Calculated properties

compound, space group, system, method, remark, result, measured
zinc telluride (ZnTe), -, "point defect Ge_{Te}, 1 in 16", r²SCAN, -, a-axis lattice constant 6.086 angstrom; average distance from the dopant site to its 4 nearest neighbors 2.445 angstrom; lattice volume change on a per-atom basis -1.361 %, -
enargite-type copper selenophosphate, -, "point defect Cd_{Cu} (site 1 of 2), 1 in 12", r²SCAN, -, a-axis lattice constant 7.829 angstrom; b-axis length 6.697 angstrom; cell length c 6.415 angstrom; average distance from the dopant site to its 4 nearest neighbors 2.656 angstrom; lattice volume change on a per-atom basis 3.056 %, -
MgLa2O4, Cmce, "Cu substituting for Mg, 1 in 4", r²SCAN, -, a-axis lattice constant 5.466 angstrom; b-axis length 12.64 angstrom; cell length c 5.570 angstrom; average distance from the dopant site to its 4 nearest neighbors 1.930 angstrom; lattice volume change on a per-atom basis 0.037 %, -
CaMg2Cu2, -, "(010) film, about 9 Å thick (on the ordered crystal's own axes)", PBEsol, -, a-axis lattice constant 4.174 angstrom; b-axis length 5.377 angstrom; mean nearest-neighbour (NN) spacing 2.648 angstrom; thickness excluding van der Waals radii 6.657 angstrom, -
InAlPAs, "Pmn21, #31", -, r²SCAN, -, a-axis lattice constant 4.094 angstrom; b-axis length 8.168 angstrom; cell length c 5.787 angstrom, -
NaMn3O6, "C2/m, #12", "point defect F_{O} (site 1 of 2), 1 in 18", r²SCAN, "doubtful: the cells may differ in a second way, such as a distortion that only some of them made, so their differences needn't come from the stated change", a-axis lattice constant 4.987 angstrom; b-axis length 8.638 angstrom; cell length c 5.943 angstrom; average distance from the dopant site to its 3 nearest neighbors 2.194 angstrom; lattice volume change on a per-atom basis 4.072 %, -
YCuO3, "Pbcm, #57", "point defect Ag_{Cu}, 1 in 8", HSE06, -, a-axis lattice constant 3.755 angstrom; b-axis length 12.26 angstrom; cell length c 5.287 angstrom; average distance from the dopant site to its 4 nearest neighbors 1.955 angstrom; lattice volume change on a per-atom basis 1.145 %, -
BaSrPt2Ga2, P-3m1, "Rb substituting for Ba, 1 in 4", r²SCAN, "doubtful: the k-mesh, or the interpolation on it, may be too coarse", a-axis lattice constant 4.322 angstrom; cell length c 9.491 angstrom; average distance from the dopant site to its 12 nearest neighbors 3.564 angstrom; lattice volume change on a per-atom basis 1.479 %, -
W4Rh5Zn, "P4/mmm, #123", -, r²SCAN, -, a-axis lattice constant 2.758 angstrom; cell length c 18.89 angstrom; D_calc 15.21 g/cc; mean nearest-neighbour (NN) spacing 2.699 angstrom; shortest nearest-neighbor distance 2.633 angstrom, -
RbH2SeI, "Pmma, #51", -, HSE06, -, a-axis lattice constant 10.25 angstrom; b-axis length 5.197 angstrom; cell length c 6.666 angstrom, -
RuSn2, I4/mcm, -, r²SCAN, -, a-axis lattice constant 6.381 angstrom; cell length c 5.767 angstrom, "a = 6.389, c = 5.693 Å (diffraction)"
ScCuGa2, P4/mmm, "Zr substituting for Sc, 1 in 8", r²SCAN, -, a-axis lattice constant 3.998 angstrom; cell length c 3.976 angstrom; average distance from the dopant site to its 12 nearest neighbors 2.834 angstrom; lattice volume change on a per-atom basis 0.061 %, -
M'-type yttrium tantalate, -, "point defect Sn_{Y}, 1 in 4", r²SCAN, -, a-axis lattice constant 5.112 angstrom; b-axis length 5.541 angstrom; cell length c 5.285 angstrom; average distance from the dopant site to its 8 nearest neighbors 2.421 angstrom; lattice volume change on a per-atom basis 1.082 %, -
Mn2Fe2Co2SnSi, "P-4m2, #115", -, PBEsol, -, a-axis lattice constant 4.000 angstrom; cell length c 5.857 angstrom; D_calc 8.615 g/cc; mean nearest-neighbour (NN) spacing 2.439 angstrom; mean nearest-neighbour (NN) distance of manganese for a coordination number of 8 2.481 angstrom; mean nearest-neighbour (NN) distance of iron for a coordination number of 8 2.481 angstrom, -
Ga2S3, I41md, "Ge substituting for Ga, 1 in 16", HSE06, -, a-axis lattice constant 6.830 angstrom; cell length c 10.70 angstrom; average distance from the dopant site to its 4 nearest neighbors 2.415 angstrom; lattice volume change on a per-atom basis 0.650 %, -
BaNiSnGe2, I4mm, "Ag substituting for Ni, 1 in 5", r²SCAN, -, a-axis lattice constant 4.675 angstrom; cell length c 10.41 angstrom; average distance from the dopant site to its 5 nearest neighbors 2.766 angstrom; lattice volume change on a per-atom basis 2.847 %, -
FeAl3Si2, "I4cm, #108", "point defect Mn_{Fe}, 1 in 4", r²SCAN, -, a-axis lattice constant 6.051 angstrom; cell length c 9.427 angstrom; average distance from the dopant site to its 10 nearest neighbors 2.460 angstrom; lattice volume change on a per-atom basis 0.633 %, -
KCr3S5, "C2/m, #12", "point defect Cd_{Cr} (site 1 of 4), 1 in 12", r²SCAN, not the ground state, a-axis lattice constant 19.79 angstrom; b-axis length 3.530 angstrom; cell length c 12.42 angstrom; average distance from the dopant site to its 6 nearest neighbors 2.637 angstrom; lattice volume change on a per-atom basis 2.630 %, -
BaZnGa, "P-6m2, #187", -, r²SCAN, -, a-axis lattice constant 4.387 angstrom; cell length c 5.161 angstrom, -
SrCaSi4, "P-3m1, #164", "point defect Na_{Ca}, 1 in 4", r²SCAN, -, a-axis lattice constant 3.916 angstrom; cell length c 10.19 angstrom; average distance from the dopant site to its 6 nearest neighbors 3.062 angstrom; lattice volume change on a per-atom basis 0.632 %, -
Ru3Co2, "P-3m1, #164", -, PBEsol, -, a-axis lattice constant 2.633 angstrom; cell length c 20.36 angstrom; D_calc 11.44 g/cc; mean nearest-neighbour (NN) spacing 2.520 angstrom; shortest nearest-neighbor distance 2.425 angstrom, -
PtNiCu2Al6, "P3m1, #156", -, r²SCAN, -, a-axis lattice constant 4.142 angstrom; cell length c 9.903 angstrom, -
Ni3Sn2, "R-3m, #166", -, r²SCAN, -, a-axis lattice constant 5.219 angstrom; cell length c 19.56 angstrom; D_calc 8.930 g/cc; mean nearest-neighbour (NN) spacing 2.549 angstrom; shortest nearest-neighbor distance 2.517 angstrom, -
NaCl-type strontium oxide, -, "point defect Ta_{Sr}, 1 in 16", r²SCAN, "doubtful: the run may have ended in a false, metastable or unconverged electronic or spin state", a-axis lattice constant 5.104 angstrom; average distance from the dopant site to its 6 nearest neighbors 2.145 angstrom; lattice volume change on a per-atom basis -3.722 %, -
Sn5SSe4, C2/m, -, r²SCAN, -, a-axis lattice constant 14.01 angstrom; b-axis length 4.229 angstrom; cell length c 10.36 angstrom; D_calc 5.852 g/cc; mean nearest-neighbour (NN) spacing 2.962 angstrom; conventional unit cell angle β 119.5 degrees, -
La4Sb3O4, "C2, #5", -, PBEsol, -, a-axis lattice constant 4.079 angstrom; b-axis length 14.51 angstrom; cell length c 8.471 angstrom, -
BaO3, "Aea2, #41", "point defect P_{O} (5-fold site), 4.17% P", HSE06, -, a-axis lattice constant 6.179 angstrom; b-axis length 6.948 angstrom; cell length c 6.505 angstrom; average distance from the dopant site to its 2 nearest neighbors 1.570 angstrom; lattice volume change on a per-atom basis 2.715 %, -
Y3In4, R-3, "Cd substituting for In (8-fold site), 1 in 16", r²SCAN, -, a-axis lattice constant 14.07 angstrom; cell length c 6.394 angstrom; average distance from the dopant site to its 8 nearest neighbors 3.148 angstrom; lattice volume change on a per-atom basis -0.250 %, -
2H-YCuO2, P63/mmc, "Au substituting for Cu, 1 in 8", HSE06, -, a-axis lattice constant 3.530 angstrom; cell length c 11.47 angstrom; average distance from the dopant site to its 2 nearest neighbors 1.978 angstrom; lattice volume change on a per-atom basis 0.935 %, -
CaV2O5, "P21/m, #11", "point defect Ba_{Ca}, 1 in 4", r²SCAN, -, a-axis lattice constant 4.959 angstrom; b-axis length 3.658 angstrom; cell length c 11.27 angstrom; average distance from the dopant site to its 8 nearest neighbors 2.694 angstrom; lattice volume change on a per-atom basis 2.685 %, -
PbCd3Se3Te, "Pmm2, #25", "point defect As_{Te}, 1 in 4", r²SCAN, -, a-axis lattice constant 4.451 angstrom; b-axis length 9.080 angstrom; cell length c 6.415 angstrom; average distance from the dopant site to its 4 nearest neighbors 2.581 angstrom; lattice volume change on a per-atom basis -1.796 %, -
RhPt4, "R-3m, #166", "point defect Pd_{Pt} (next to 12 Pt), 1 in 28", r²SCAN, -, a-axis lattice constant 2.767 angstrom; cell length c 33.87 angstrom; average distance from the dopant site to its 12 nearest neighbors 2.783 angstrom; lattice volume change on a per-atom basis -0.109 %, -